First-principles data

When the (11-20) surface of Hg4ZnSeTe4 (space group R3m) (9.0 Å film) is calculated with PBEsol, the calculated band gap Eg is 0.74 eV.
Measurements on bulk SnSe2 (phase not stated) find a band gap of 1.0 eV (indirect, bulk). We ran PBE on a (10-11)-oriented surface of SnSe2 (tin diselenide) (space group #180) (film 10.1 angstroms in thickness) (remark: doubtful: the cells may differ in a second way, such as a distortion that only some of them made, so their differences needn't come from the stated change) and found that its calculated band gap Eg is 0.58 eV.
Experimentally, BP (F-43m) has a band gap of 2.1 eV. We ran r2SCAN on zinc-blende BP (space group F-43m) and found that its calculated band gap Eg is 1.40 eV.
We ran PBE on vacancy-ordered double perovskite rubidium hafnium chloride and found that its calculated band gap Eg is 4.23 eV.
We ran GLLB-SC on ordered AlAs0.5Sb0.5 (space group #160) and found that its calculated band gap Eg is 1.16 eV.
We ran PBE on a sheet of V2F3Br3 and found that its calculated band gap Eg is 0.00 eV.
When a sheet of TlGeF3 (space group P21/m) (1 layer) is calculated with HSE06@PBE, the calculated band gap Eg is 5.49 eV.
We ran PBEsol+D3(BJ) on InAlGaN3 (space group #8) and found that its calculated band gap Eg is 1.41 eV.
We ran LDA on a CoNi2Si6(100) slab (space group #71) (film 7.5 angstroms in thickness) and found that its calculated band gap Eg is 0.00 eV.
When Pb4HfZrTi2O12 (space group #107) is calculated with HSEsol, the calculated band gap Eg is 2.89 eV.
When NaLiV2O6 (space group #15) is calculated with PBEsol, the calculated band gap Eg is 3.09 eV.
In experiments on C (Fd-3m), the band gap is 5.33 eV (diamond, 298 K). When cubic diamond (carbon) is calculated with PBE0, the calculated band gap Eg is 6.30 eV.
In the lab, In0.5Ga0.5P (alloy, F-43m) shows a band gap of 1.9 eV (295 K). We ran HSE06@PBE on CuAu-type In0.5Ga0.5P and found that its calculated band gap Eg is 1.79 eV.
When a Mg2ZnO3(010) slab (space group #71) (film 8.5 angstroms in thickness) is calculated with HSE06@PBE, the calculated band gap Eg is 4.22 eV.
When LaAl2GaO6 (space group #146) is calculated with GW (G0W0 from PBE), the calculated band gap Eg is 5.87 eV.
We ran LDA on a Ga5NP3As(100) slab (space group #44) (film 7.5 angstroms in thickness) and found that its calculated band gap Eg is 0.42 eV.
In experiments on In0.5Al0.5N (alloy, wurtzite, P63mc), the optical gap is 2.56 eV (film, sputtered on sapphire, degenerate n-type 10^20-10^21 cm-3, Burstein-Moss shifted). When an ordered In0.5Al0.5N(11-20) slab (space group #156) (film 8.3 angstroms in thickness) is calculated with PBE, the calculated band gap Eg is 1.06 eV.
When BiSbS3 (space group #12) is calculated with r²SCAN+D3(BJ), the calculated band gap Eg is 0.44 eV.
We ran GW (G0W0 from PBE) on vacancy-ordered double perovskite rubidium hexachloropalladate (space group #225) and found that its calculated band gap Eg is 3.42 eV.
We ran LDA on an InScO3(100) slab (space group #12) (film 17.2 angstroms in thickness) and found that its calculated band gap Eg is 1.98 eV.
We ran HSE06 on a thin film exposing the (100) face of ordered Zr0.5Ti0.5O2 (roughly 8 Å in thickness, outermost O sites occupied by Se) and found that its calculated band gap Eg is 3.83 eV.
We ran PBE on PbSiC2 (space group #186) and found that its calculated band gap Eg is 0.36 eV.
Experimentally, SiO2 (amorphous) has a band gap of 8.9 eV (approximate). We ran HSE06@PBE on SiO2 (silica) (space group #33) and found that its calculated band gap Eg is 7.44 eV.
Measurements on Sn3N4 (Fd-3m) find a band gap of 1.6 eV (powder, soft X-ray absorption and emission spectroscopy). We ran r2SCAN on beta-tin nitride and found that its calculated band gap Eg is 0.52 eV.